{"compound": "Al12MoNbTi2", "space_group": "Pmmm", "system": "-0.5% biaxial strain parallel to (100)", "method": "PBEsol", "atomic volume [Å³ per atom]": 15}
{"compound": "PbZnSe2", "space_group": "P3m1", "method": "PET-OMAD-S (machine-learned potential)", "atomic volume [Å³ per atom]": 29}
{"compound": "CaWO4", "space_group": "I41/a", "system": "at 6 GPa", "method": "r2SCAN", "atomic volume [Å³ per atom]": 12, "experimental value": "CaWO4 (I41/a) at ambient pressure: volume 13.02 Å³/atom (298 K, diffraction)"}
{"compound": "NNaSn", "space_group": "P63mc", "method": "RPBE", "atomic volume [Å³ per atom]": 19, "experimental value": "volume 17.44 Å³/atom (220 K, diffraction)"}
{"compound": "zirconium dioxide", "space_group": "P42/nmc", "method": "CHGNet 0.3.0 (machine-learned potential)", "atomic volume [Å³ per atom]": 12, "experimental value": "volume 11.13 Å³/atom (diffraction)"}
{"compound": "Ga2N5Sc2Y", "space_group": "Imm2", "method": "PET-MAD-S 1.6+D3(BJ) (machine-learned potential)", "atomic volume [Å³ per atom]": 11}
{"compound": "CNNbTi", "space_group": "Cm", "system": "+1.5% biaxial strain parallel to (001)", "method": "PET-MAD-S 1.6 (machine-learned potential)", "atomic volume [Å³ per atom]": 11}
{"compound": "Ru2PdNiSi2", "space_group": "P-6m2", "method": "MACE-MPA-0 (machine-learned potential)", "atomic volume [Å³ per atom]": 13}